First-principles data

CuGaS2 in R-3m was studied in DFT-PBEsol, where its DOS within ~0.4 eV of E<sub>F</sub> equals 0.381 states/eV per atom. Within DFT-PBEsol, Li<sub>2</sub>NbO<sub>6</sub>Ta(010) in #38 (9.8 Å slab) is found to have a mean nearest-neighbor separation of 1.884 Å, a slab thickness d between the centres of the outermost atoms of 9.138 Å and a minimum nearest-neighbour distance of 1.764 Å. Within PET-MAD-S 1.6 (machine-learned potential), HLi<sub>4</sub>N(110) in #88 (5.1 Å slab) is found to have a surface energy γ of 0.90 J m-2. Within DFT-PBEsol, AlAs<sub>2</sub>Ga<sub>4</sub>P<sub>2</sub>Sb in #8 is found to have a V/N of 22.7 A^3/atom. Within LAK, a neutral Pt monovacancy (next to 4 Ge and 4 Ti) in GePt<sub>2</sub>SiTi<sub>2</sub> in #115 (pure-element reservoirs, 24-atom supercell) (remark: doubtful: it includes the strain energy of another functional's geometry) is found to have an energy of formation of 2.77 eV. Neutral antisite Sb on the P sublattice in Al<sub>4</sub>AsPSb<sub>2</sub> in #1 (pure-element reservoirs, 32-atom supercell) was studied in DFT-r2SCAN (remark: doubtful: it includes the strain energy of another functional's geometry), where its energy of formation equals 0.72 eV. Within PBE+D4, alpha-quartz O<sub>2</sub>Si(0001) in #154 (5.5 Å slab) (remark: doubtful: it includes the strain energy of another functional's geometry) is found to have a surface energy γ of 2.30 J m-2. Experiment gives O2Si (quartz, P3121) a mean surface energy of 0.78 J/m² (powder). Within DFT (LDA), a neutral S monovacancy (site 3 of 3) in Pb<sub>4</sub>S<sub>5</sub>Sn in #71 (pure-element reservoirs, 30-atom supercell) is found to have an energy of formation of 2.21 eV. Within DFT-PBE, a sheet of Hf2Sn2Se5S3 is found to have a mixing enthalpy ΔH<sub>mix</sub> with respect to HfSnSe<sub>4</sub> and HfSnS<sub>4</sub> in the same 2D structure of -4.478 meV atom⁻¹. Neutral antisite La on the Ni sublattice in La<sub>2</sub>NiO<sub>6</sub>Zn in #148 (supercell of 40 atoms) was studied in r2SCAN+rVV10, where its calculated largest E<sub>g</sub> near the Fermi energy equals 0.462 eV and its calculated HOMO-LUMO energy gap ΔE<sub>HL</sub> equals 0.000 eV. Cd<sub>4</sub>SeTe<sub>3</sub> in #215 was studied in DFT-PBEsol, where its arithmetic mean of the Voigt and Reuss shear moduli equals 14.33 GPa, its Young's modulus E in the Hill approximation equals 38.77 GPa, its maximum zone-centre phonon frequency ω<sub>max</sub> of the modelled cell equals 165.9 cm-1, its energy of mixing ΔE<sub>mix</sub> (reference states: CdTe and CdSe, both in space group F-43m) equals 9.787 meV atom⁻¹, its Hill-averaged Poisson ratio equals 0.353 and its longitudinal wave speed c<sub>L</sub> in a polycrystal equals 3.297 km s⁻¹. Within PET-MAD-S 1.6 (machine-learned potential), C<sub>3</sub>GeSiSn<sub>3</sub> in #156 (remark: doubtful: it includes the strain energy of another functional's geometry) is found to have an enthalpy of formation of 0.48 eV/atom. Within DFT-PBEsol, Co<sub>2</sub>Si<sub>2</sub>Zr(100) in #139 (5.6 Å slab) is found to have a WF of 4.57 eV. Within PET-OMat-S (machine-learned potential), C<sub>5</sub>Ge<sub>5</sub>Sn<sub>2</sub> in #6 is found to have a maximum zone-centre phonon frequency ω<sub>max</sub> of the modelled cell of 1145 cm-1. A two-dimensional structure of Bi<sub>2</sub>Cu<sub>3</sub> in #164 (2 ML) was studied in WC, where its calculated energy gap equals 0.00 eV. Within HSE06@PBE, a two-dimensional structure of orthorhombic GeSe (2 ML) is found to have an electron affinity (EA) of 3.31 eV. As measured, GeSe (Pnma) has an electron affinity of 4.27 eV (ionisation energy less the band gap).